Calculated properties

Formula, Symmetry, System, Functional, Remark, Result, observed
D022 TiAl₃, "I4/mmm, #139", -, vdW-DF3-opt2, -, lattice constant a 3.826 Å; lattice constant c 8.591 Å, a = 3.85 Å (tI8)
Na2 O2, "P6̄2m, #189", -, GGA-PBEsol, -, computed band gap 1.85 eV, -
rhombohedral CrBr₃, -, -, r²SCAN, -, cohesive energy 2.96 eV per atom, cohesive energy = 2.94 eV per atom (heats of formation)
CdSb, Pbca, -, r²SCAN+D4, -, static permittivity 29.2, static permittivity = 16.4
C1 Cr2 Ga1, "P6₃/mmc, #194", -, HSEsol, -, volume 11.8 Å³ per atom, -
Bi2 Cl3 Cs3 I6, "P3̄m1, #164", -, RPBE, it relaxed far from the starting structure, computed least direct gap 2.43 eV, optical gap = 2.07 eV
Ce1 Sn3, "Pm3̄m, #221", -, r²SCANh, -, bulk modulus 62 GPa, bulk modulus = 54 GPa
KEuSiS4, P21, -, r²SCAN+rVV10, -, energy of formation -1.50 eV per atom, -
Ca(OH)2, P-3m1, -, RPBE, -, lattice constant a 3.691 Å; lattice constant c 5.676 Å, "a = 3.593, c = 4.918 Å (hexagonal, powder, phase in biochar gasified at 600 C, XRD Rietveld refinement)"
NdAlO3, R-3c, -, r²SCANh, 4f levels left out, computed least direct gap 5.65 eV, -
Ti3SiC2, P63/mmc, -, LAK, -, energy of formation -0.81 eV per atom, -
CuAs2O4, P42/mbc, -, vdW-DF-cx, -, isotropic shear modulus 11.1 GPa; isotropic Young's modulus 29.9 GPa; isotropic Poisson's ratio 0.352; elastic constant C11 32.9 GPa; elastic constant C12 29.4 GPa; elastic constant C13 18.0 GPa, -
Cd1 P4, "P2₁/c, #14", on the r2SCAN structure, evGW0, -, computed band gap 1.11 eV, "band gap = 1.15 eV (monoclinic, polycrystal, thermal gap from electrical measurements, resistivity and Hall constant)"
Br5 Nb1, "P1̄, #2", -, r²SCANh, -, volume 33.5 Å³ per atom, "volume = 30.28 Å³/atom (215 K, diffraction)"
Ag1 Cs2 F4, "Cmce, #64", -, HSE, -, net moment 0.14 μB per atom, saturation moment per atom = 0.1286 μB (saturation magnetization)
Br6 Te1 Tl2, "P4/mnc, #128", -, revPBE+D3, D3 may have made this false, energy of formation -0.71 eV per atom, -
defect chalcopyrite ZnIn₂Te₄, -, -, vdW-DF-cx, -, volume 33.0 Å³ per atom, -
TlTiO(PO4), Pna21, -, HSEsol, -, static permittivity 22.9, -
B2 CoAl, -, -, revPBE, -, isotropic shear modulus 115 GPa; isotropic Young's modulus 282 GPa; isotropic Poisson's ratio 0.228; elastic constant C11 290 GPa; elastic constant C12 114 GPa; elastic constant C13 114 GPa, Young's modulus = 294 GPa (B2)
alpha-Sc, -, -, AM05, -, bulk modulus 56 GPa, bulk modulus = 54.6 GPa (hcp)
alpha-Na₃PS₄, -, -, r²SCANh, -, computed least direct gap 3.37 eV, "band gap = 4.05 eV (powder, UV-vis diffuse reflectance)"
Ru2 Si1 V1, "Fm3̄m, #225", -, B3LYP, -, spin moment of V 1.04 μB, -
zabuyelite (Li₂CO₃), -, -, PBE+D3, -, lattice constant a 8.345 Å; lattice constant b 4.978 Å; lattice constant c 6.132 Å; cell angle β 114.75 degrees, "a = 8.361, b = 4.977, c = 6.196 Å (298 K, neutron powder diffraction, on the paper's own axes)"
olivine Mg₂SiO₄, -, -, rVV10, -, bulk modulus 123 GPa, bulk modulus = 129 GPa